* hexagonal SiO₂ (space group P6₂22, no. 180): HSE06@PBE calculated smallest direct gap 7.644 eV; vs lab value: SiO2 (P42/mnm): optical gap = 8.75 eV (single crystal, 290 K, optical absorption threshold)
* InS, sheet, at the lattice parameters of InSe: LAK calculated smallest direct gap 1.493 eV
* trigonal InAlAsSb (space group P3m1, no. 156), at the lattice parameters of GaAlAsSb: HSEsol calculated smallest direct gap 1.015 eV
* InBN2 (space group P3m1), at 6 GPa: HSE06@PBE calculated smallest direct gap 1.879 eV
* In₄TeSSe₂, sheet: HSE06@PBE calculated smallest direct gap 2.012 eV
* 6H-SiC, (112̄0) biaxial strain, ε = +2.4%: DFT-PBEsol calculated smallest direct gap 2.875 eV; vs lab value: unstrained SiC (cubic, F-43m): smallest direct gap = 6.0 eV (300 K)
* monoclinic BAl₃N₂P₂ (space group Pm, no. 6): HSE06@PBE calculated smallest direct gap 1.579 eV
* WS₂, sheet, uniaxially strained by +4.5% along a shortest lattice vector, transverse dimensions unchanged: PBE0@PBE calculated smallest direct gap 2.627 eV
* tetragonal K₂Ag₂SeTe (space group P4mm, no. 99), ε = +2.4% along [001], all other strain components zero: HSE06@PBE calculated smallest direct gap 1.350 eV
* hexagonal GaBN₂ (space group P6̄2m, no. 189), pressure: 1 GPa: HSE06@PBE calculated smallest direct gap 3.527 eV
* hexagonal K₅LiSe₃ (space group P6̄2m, no. 189): MS2 calculated smallest direct gap 1.793 eV
* rhombohedral NaNbO₃ (space group R3m, no. 160): GW (G0W0@PBE) calculated smallest direct gap 4.888 eV; vs lab value: NaNbO3 (Pbcm): smallest direct gap = 4.45 eV (295 K, spectroscopic ellipsometry)
* monoclinic CdMg₃O₄ (space group Cm, no. 8): PBE0@PBE calculated smallest direct gap 4.215 eV
* monoclinic PbZn₃Se₂Te₂ (space group Pm, no. 6): DFT-PBE calculated smallest direct gap 1.003 eV
* trigonal MoSeTe (space group P3̄m1, no. 164): DFT-PBE calculated smallest direct gap 1.263 eV
* tetragonal Sr₂ZrTiO₆ (space group P4mm, no. 99): GW (G0W0@PBE) calculated smallest direct gap 4.155 eV